Calculated properties

According to MS-PBEl, ZrAu$_{2}$Ga (Fm$\bar{3}$m) has an E$_{form}$ of -0.6 eV per atom.
According to GGA-PBEsol, In$_{4}$GeBi$_{2}$S (I$\bar{4}$2m) has an E$_{form}$ of 0.0 eV per atom.
According to MACE-MPA-0 (machine-learned potential), AuCuAg (P3m1) has an E$_{form}$ of 0.0 eV per atom.
At the rSCAN level, zinc orthostannate (Cmmm) (remark: doubtful: it includes the strain energy of another functional's geometry) shows an E$_{form}$ of -1.7 eV per atom.
According to GGA-PBEsol, MoAl (Pmma) has an E$_{form}$ of -0.1 eV per atom.
According to PET-OMAD-S (machine-learned potential), Sr2CaSbCl3 (P4/mmm) has an E$_{form}$ of -1.9 eV per atom.
According to r2SCAN+D3(BJ)-ATM, CuGePTe (R3m) has an E$_{form}$ of 0.0 eV per atom.
At the rev-vdW-DF2 level, Zr$_{3}$S$_{4}$Se$_{2}$ (P3m1) (remark: doubtful: it includes the strain energy of another functional's geometry) shows an E$_{form}$ of -1.6 eV per atom.
At the MACE-MPA-0 (machine-learned potential) level, Pt$_{2}$AgS$_{3}$ (P$\bar{3}$m1) shows an E$_{form}$ of -0.3 eV per atom.
According to HSE, Ge$_{4}$SSe$_{3}$ (Pmmm) has an E$_{form}$ of -0.1 eV per atom.
According to HSE, Pb$_{2}$NiF$_{6}$ (P$\bar{3}$) (remark: doubtful: it includes the strain energy of another functional's geometry) has an E$_{form}$ of -2.4 eV per atom.
According to GGA-PBEsol, Y$_{2}$ScAlO$_{6}$ (R$\bar{3}$) has an E$_{form}$ of -3.5 eV per atom.
According to BEEF-vdW, TiAuNiAl (F-43m) has an E$_{form}$ of -0.4 eV per atom.
At the MACE-MPA-0+D3(BJ) (machine-learned potential) level, calcium stannate (Imma) shows an E$_{form}$ of -2.5 eV per atom.
When LaAl3 (P63/mmc) is measured, the formation enthalpy is -176 kJ/mol (powder, direct calorimetry). According to MS2, Ni3Sn-type lanthanum trialuminide (P6$_{3}$/mmc) (remark: doubtful: it includes the strain energy of another functional's geometry) has an E$_{form}$ of -0.5 eV per atom.
At the LDA level, Ag2B2TeS2Se (C2) shows an E$_{form}$ of -0.2 eV per atom.
At the TPSS level, Cu3In4 (Cmmm) (remark: doubtful: it includes the strain energy of another functional's geometry) shows an E$_{form}$ of 0.1 eV per atom.
According to PET-MAD-S 1.6 (machine-learned potential), V$_{6}$PtAl (Pm$\bar{3}$) has an E$_{form}$ of -0.4 eV per atom.
According to LDA, Y2HfN3 (I4/mmm) has an E$_{form}$ of -2.4 eV per atom.
According to GGA-PBEsol, Ga3B2Sb5 (R3m) has an E$_{form}$ of 0.2 eV per atom.
At the LDA level, Ga$_{5}$Al$_{3}$P$_{5}$As$_{3}$ (P3m1) (remark: doubtful: it includes the strain energy of another functional's geometry) shows an E$_{form}$ of -0.4 eV per atom.
When NaHSe (phase not stated) is measured, the formation enthalpy is -27.8 kcal/mol (298 K). At the r²SCAN level, sodium hydrogen selenide (R3m) shows an E$_{form}$ of -0.7 eV per atom.
According to r²SCAN, HfSnO$_{4}$ (C2/m) (remark: doubtful: it includes the strain energy of another functional's geometry) has an E$_{form}$ of -2.5 eV per atom.
At the PET-OMat-S (machine-learned potential) level, TiCoCuAl (Pmm2) shows an E$_{form}$ of -0.2 eV per atom.